| Compound | Space group | System | Theory | Remark | Result | measured |
|---|---|---|---|---|---|---|
| In3Ga2Al3N8 | P3m1 | Cd-on-Ga substitution (site 2 of 2), 1 in 6 | optB86b-vdW | doubtful: it includes the strain energy of another functional's geometry | substitution energy 3.1 eV | - |
| Si2CGe(11-20) slab | P3m1 | 5.2 Å film | GGA-PBE | - | mean distance to the nearest neighbour 2.005 Å; distance between the film's outermost nuclei 4.655 Å; shortest distance between two atoms 1.801 Å | - |
| Ti2AgZn | P4/mmm | - | GGA-PBE | - | magnetic moment 0.3 μB/atom | - |
| SiGe | P1 | neutral Ge vacancy (site 2 of 4), 32-atom cell, Ge-rich | r²SCAN | doubtful: it includes the strain energy of another functional's geometry | formation energy 3.3 eV | - |
| MgZnO2 | P-6m2 | (11-20) surface, 7.0 Å film | GGA-PBEsol | - | calculated smallest direct gap 2.347 eV | MgZnO2 (alloy, P63mc): band gap 4.5 eV (film) |
| ZrVP | Pnma | (001) surface, 15.6 Å film | GGA-PBEsol | - | surface energy 2.5 J/m2 | - |
| Sr3CaHF7 | Amm2 | neutral F vacancy (site 4 of 5), 24-atom cell, from the pure elements | SevenNet-l3i5 (machine-learned potential) | - | formation energy 6.1 eV | - |
| orthorhombic distrontium silicide(010) slab | - | 10.3 Å film | GGA-PBE | - | ionization potential 2.6 eV | - |
| In2Sn2O6IBr | Fmmm | - | r2SCAN+D3(BJ) | doubtful: it includes the strain energy of another functional's geometry | formation energy -1.1 eV/atom | - |
| CdMnTe2 | Cm | neutral Te self-interstitial, 32-atom cell, from the pure elements | PET-OMat-S (machine-learned potential) | - | formation energy 1.1 eV | - |
| MgSc2Al(110) slab | Fm-3m | 7.3 Å film | GGA-PBEsol | - | surface energy 1.4 J/m2 | - |
| cubic Laves phase SrPt2 | - | neutral H interstitial, 24-atom cell, Pt-rich | TPSS | doubtful: it includes the strain energy of another functional's geometry | formation energy 0.4 eV | - |
| Sb4S3Te3 | Cm | two-dimensional structure, 1 layer | PET-MAD-S 1.6+D3(BJ) (machine-learned potential) | - | formation energy -0.2 eV/atom | - |
| AlInGa6P4As4 | P1 | - | GGA-PBEsol | - | hole mass (harmonic mean over directions) 0.141 m_e; energy of mixing from InGa3P2As2 and AlGa3P2As2 in the Cm structure 1.069 meV/atom | - |
| PdSe2 | Pa-3 | (001) surface, 9.4 Å film | GGA-PBE | - | mean distance to the nearest neighbour 2.474 Å; distance between the film's outermost nuclei 7.878 Å; shortest distance between two atoms 2.401 Å | - |
| HfZrS4 | I-4m2 | (100) surface, 10.1 Å film | r²SCAN | - | ionization potential 6.3 eV | - |
| gallium monosulfide (GaS) | P6_3mc | two-dimensional structure, 1 layer | PBEsol+D3 | - | calculated band gap 2.5 eV | GaS (hexagonal layered, P63/mmc): optical gap 3.02 eV (few layers, film, 2 layers, UV-visible absorption spectroscopy) |
| In2AlN3 | Cmc2_1 | neutral Al vacancy, 24-atom cell, from the pure elements | GGA-PBE | - | formation energy 8.6 eV | - |
| L12 ScAl3 | Pm-3m | (111) surface, 9.4 Å film | GGA-PBEsol | doubtful | density of states within about 0.2 eV of the Fermi level 0.492 states/eV per atom | - |
| ScAlO3 | Cm | Ti substituting for Sc (4-fold site), 25% Ti | mBJ | - | net spin moment of the cell 1 μB; largest spin moment on one atom 0.830 μB | - |
| Li2NaAgS2 | P-4m2 | - | GGA-PBE | - | highest zone-centre vibration of the computed cell 339.0 cm⁻¹; energy of mixing from LiAgS and LiNaS in the F-43m structure 3.377 meV/atom | - |
| MoRuSi | F-43m | (110) surface, 4.1 Å film | DFT-LDA | - | density of states within about 0.2 eV of the Fermi level 0.944 states/eV per atom | - |
| TiGeSi | F222 | As-on-Si substitution, 1 in 12 | DFT-LDA | doubtful: it includes the strain energy of another functional's geometry | substitution energy -0.2 eV | - |
| WS2 | - | neutral W-on-S antisite in a sheet, 36-atom cell | DFT-LDA | doubtful | ionization potential 4.9 eV | - |